According to PET-MAD-S 1.6 (machine-learned potential), HfSiO [#129] has an average volume per atom of 13 Å3/atom.

According to Stillinger-Weber (force field), Cd2ZnSTe2 [#44] has an average volume per atom of 29 Å3/atom.

According to PBE, In5AlN4P2 [#8] (+3.6% uniaxial strain along [100]) has an average volume per atom of 18 Å3/atom.

According to PBEsol, SbAlPAs [#156] has an average volume per atom of 27 Å3/atom.

According to EAM (force field), intermetallic Ag3Cu4Al5 [#35] (at 5 GPa) has an average volume per atom of 15 Å3/atom.

According to PET-OMat-S (machine-learned potential), O3-sodium chromite has an average volume per atom of 11 Å3/atom.

According to PBE, fcc palladium has an average volume per atom of 15 Å3/atom. In the lab, it shows a volume of 14.71 Å³/atom (diffraction).

At the PET-MAD-S 1.6 (machine-learned potential) level, rock-salt zinc sulfide shows an average volume per atom of 16 Å3/atom. In the lab, ZnS (P63mc) shows a volume of 19.81 Å³/atom (diffraction).

According to GFN1-xTB (tight binding), ZrS2 (zirconium disulfide) [#14] has an average volume per atom of 21 Å3/atom.

At the PET-OMat-S (machine-learned potential) level, BaNi2GeIn [#107] shows an average volume per atom of 22 Å3/atom.

According to PET-OMAD-S (machine-learned potential), lautite (CuAsS) [#62] (-1% biaxial strain in the (010) plane) has an average volume per atom of 19 Å3/atom. Experimentally, unstrained CuAsS (Pnma) has a volume of 19.37 Å³/atom (diffraction).

At the r2SCAN+D3(BJ) level, In2CS [#156] (+1% biaxial strain in the (0001) plane) shows an average volume per atom of 21 Å3/atom.

At the MACE-MPA-0 (machine-learned potential) level, SbGa2Al3N6 [Cm] (remark: doubtful: the cells may differ in a second way, such as a distortion that only some of them made, so their differences needn't come from the stated change) shows an average volume per atom of 12 Å3/atom.

According to r2SCAN, perovskite-type rubidium niobate [#38] has an average volume per atom of 14 Å3/atom. In experiments on it, the volume is 13.63 Å³/atom (300 K, diffraction).

At the PBEsol level, rhombohedral lanthanum aluminate [#167] (+2% biaxial strain in the (0001) plane) shows an average volume per atom of 11 Å3/atom. Experiment gives unstrained LaAlO3 (R-3c) a volume of 11.05 Å³/atom (diffraction).

According to PET-MAD-S 1.6 (machine-learned potential), the strontium lead niobium oxide SrPbNb2O6 [#123] (+1% uniaxial strain along [001]) has an average volume per atom of 13 Å3/atom.

At the PBE+D3(BJ) level, InVP2I2 [#187] (+0.5% biaxial strain in the (0001) plane) shows an average volume per atom of 25 Å3/atom.

According to r2SCAN, ZrTaNb2N4 [P3m1] (-1.2% biaxial strain in the (0001) plane) has an average volume per atom of 11 Å3/atom.

At the RPBE level, Cu3Au-type HfIr3 shows an average volume per atom of 16 Å3/atom. In experiments on it, the volume is 15.13 Å³/atom (diffraction).

According to PET-OMat-S+D3(BJ) (machine-learned potential), In2TeSe [R3m] has an average volume per atom of 32 Å3/atom.

According to MACE-MPA-0 (machine-learned potential), ordered Zr0.2Ti0.8N [#87] (-4.5% uniaxial strain along [100]) has an average volume per atom of 10 Å3/atom.

At the rigid-ion Morse (force field) level, ordered Sn0.5Ge0.5O2 [#14] (+3% biaxial strain in the (001) plane) shows an average volume per atom of 11 Å3/atom.

At the PET-OMat-S (machine-learned potential) level, the titanium platinum nickel germanide Ti3Pt2NiGe3 [#119] (+2.4% biaxial strain in the (001) plane) shows an average volume per atom of 17 Å3/atom.

At the PBEsol level, InAlPSb [#115] (-2% uniaxial strain along [100]) shows an average volume per atom of 27 Å3/atom.